First-principles data

Within PBEsol, Reuss's bound at 300 K, B1 thorium monoantimonide is found to have a BR (300 K, PBEsol) of 85 GPa. When it is measured, the bulk modulus is 84 GPa (high-pressure X-ray diffraction).